How well do first-principles methods describe SbPOCl8 (Pnma)?

Volume
- calculated, r²SCAN+D3(BJ): 26.14 Å³/atom
- calculated, rVV10: 25.85 Å³/atom
- calculated, rev-vdW-DF2: 26.47 Å³/atom
- calculated, HSE06+D3(BJ): 25.88 Å³/atom
- calculated, PET-OMat-S+D3(BJ) (machine-learned potential): 26.56 Å³/atom
- measured: 26.86 Å³/atom (diffraction)